Simulation summary

crystal	symmetry	functional	atomic volume [Å³/atom]	lab value
tetragonal InTe	I4/mcm	DFT-r2SCAN	33.3	InTe (Fm-3m): volume 29.22 Å³/atom (diffraction)